{"formula": "zinc-blende CdTe", "sg": "F-43m", "case": "+2.4% uniaxial strain along [111], other dimensions held", "xc": "PW91", "theoretical Eg [eV]": 0.54, "experiment": "unstrained CdTe (F-43m): band gap = 1.56 eV (0 K)"}
{"formula": "CuAlC₂O₆", "sg": "R3̄, no. 148", "xc": "PBE", "remark": "doubtful", "mh* (harmonic average over directions) [m_0]": 6.589}
{"formula": "cubic Laves phase YAl₂", "xc": "AM05", "electronic density of states near the Fermi level (within about 0.2 eV) [states/eV per atom]": 0.594}
{"formula": "orthorhombic ZnGeN₂", "sg": "Pna2₁, no. 33", "xc": "PBE0@PBE", "theoretical Eg [eV]": 3.61, "experiment": "band gap = 3.4 eV (vapor-liquid-solid grown, photoluminescence)"}
{"formula": "PtB", "sg": "P6₃/mmc, no. 194", "xc": "r2SCAN", "ρ [g/cm³]": 15.17, "mean nearest-neighbour distance [Å]": 1.980, "a [Å]": 3.907, "unit-cell parameter c [Å]": 3.409, "mean distance d_avg of the 3 nearest atoms from the Pt site [Å]": 2.256, "experiment": "density = 17.253 g/cm³ (X-ray), a = 3.36, c = 4.06 Å (anti-NiAs type)"}
{"formula": "Si₅C₄Ge", "sg": "Imm2, no. 44", "case": "under biaxial strain of -1.5% in the (001) plane", "xc": "PBEsol", "theoretical Eg [eV]": 0.00}
{"formula": "Zr₂Br₃Cl₅", "sg": "P1, no. 1", "xc": "PBE+D3(BJ)", "mean atomic volume [Å³/atom]": 29.6}
{"formula": "SnC", "sg": "P6₃mc, no. 186", "xc": "PBEsol", "lowest zone-center optical phonon frequency (negative if imaginary) [cm⁻¹]": 75.13}
{"formula": "LaB2C2", "sg": "P4/mbm", "case": "+2% biaxial strain in the (001) plane, other dimensions held", "xc": "PBE", "mean nearest-neighbour distance [Å]": 1.829, "shortest La nearest-neighbour distance [Å]": 2.872, "maximum first-shell bond length around lanthanum [Å]": 2.918}
{"formula": "Ga5BP6", "sg": "Cm", "xc": "PBEsol", "remark": "without LO-TO splitting", "highest Γ-point phonon frequency [cm⁻¹]": 620}
{"formula": "CuPt-ordered InGaSb₂", "sg": "R3m, no. 160", "case": "under uniaxial strain of -1% in the [0001] direction", "xc": "PBE", "mean transverse strain ε_trans [%]": 0.222}
{"formula": "MgHgSe₁₀", "sg": "C2/m, no. 12", "xc": "PBE+D3(BJ)", "theoretical Eg [eV]": 0.00}
{"formula": "beta-Li₃AsO₄", "case": "(001)-plane biaxial strain: +1.5%, cell clamped out of plane", "xc": "HSE06@PBE", "theoretical direct band gap [eV]": 6.081}
{"formula": "Hf₂Ti₅N₇", "sg": "C2/m, no. 12", "case": "C2/m chemical order, 48% hetero-pairs", "xc": "r2SCAN", "E_f [eV per atom]": -1.97}
{"formula": "RbNbO₃", "sg": "Amm2, no. 38", "case": "in the KNbO₃ lattice", "xc": "r2SCAN", "theoretical direct band gap [eV]": 2.956}
{"formula": "Mo₂SbS₂", "sg": "P2₁/m, no. 11", "xc": "PBE", "mean atomic volume [Å³/atom]": 19.3, "experiment": "volume = 18.68 Å³/atom (diffraction)"}
{"formula": "MnFe₂Co", "sg": "P3m1, no. 156", "xc": "MEAM (force field)", "bulk modulus B0 [GPa]": 176}
{"formula": "InGaO₃", "sg": "Cm, no. 8", "case": "under uniaxial strain of +0.75% in the [010] direction", "xc": "PBE0@PBE", "theoretical Eg [eV]": 3.76, "experiment": "unstrained InGaO3 (β-Ga2O3 type, C2/m): band gap = 3.3 eV (approximate)"}
{"formula": "W₃Mo", "sg": "R3̄m, no. 166", "case": "under biaxial strain of +2% in the (0001) plane", "xc": "PW91", "electronic density of states near the Fermi level (within about 0.2 eV) [states/eV per atom]": 0.514, "mean carrier speed at the Fermi energy [10⁵ m/s]": 7.547}
{"formula": "Ru₂Co₂Cu₃Al₇", "sg": "P4mm, no. 99", "case": "under biaxial strain of +0.8% in the (001) plane", "xc": "PET-OMat-S (machine-learned potential)", "mean atomic volume [Å³/atom]": 13.0}
{"formula": "AgCu₂Sn", "sg": "F4̄3m, no. 216", "xc": "PBE", "mean atomic volume [Å³/atom]": 16.5}
{"formula": "In₂GaPAs₂", "sg": "Imm2, no. 44", "xc": "PBE", "E_f [eV per atom]": -0.25}
{"formula": "MoS₂", "case": "sheet, uniaxial strain εxx = +1.5%, x ∥ shortest lattice vector", "xc": "REBO (force field)", "elastic strain energy [meV per atom]": 2.821, "uniaxial stress as force per unit width (positive for tension) [N/m]": 2.073}
{"formula": "Ge₅Si", "sg": "P3̄m1, no. 164", "case": "under biaxial strain of -2% in the (0001) plane", "xc": "GFN1-xTB (tight binding)", "remark": "without LO-TO splitting", "highest Γ-point phonon frequency [cm⁻¹]": 337}